Computed values

Calculations on beta-ZnMoO4 (-1.5% (100) biaxial strain) with r²SCAN yield a volume per atom of 10.7 Å3/atom. Measurements on unstrained ZnMoO4 (P-1) find a volume of 14.27 Å³/atom (diffraction).

With HISS, we obtain for TaW3Ni2 in No. 42 a volume per atom of 14.1 Å3/atom.

With HSE06, we obtain for NbV2Mo in No. 216 a volume per atom of 14.8 Å3/atom.

With PET-MAD-S 1.6 (machine-learned potential), we obtain for RbBa2O6At in No. 148 a volume per atom of 18.3 Å3/atom.

With PBEsol, we obtain for CaMoN2 in No. 194 a volume per atom of 11.0 Å3/atom.

Calculations on NiB in No. 63 (under uniaxial strain of -4.5% in the [010] direction) with PBEsol yield a volume per atom of 7.7 Å3/atom. In the lab, unstrained NiB (Cmcm) shows a volume of 8.02 Å³/atom (diffraction).

Calculations on MoSiGe in P3212 with r²SCAN yield a volume per atom of 14.1 Å3/atom.

With PET-OMat-S+D3(BJ) (machine-learned potential), we obtain for Hg5S2SeTe2 in No. 119 a volume per atom of 30.2 Å3/atom.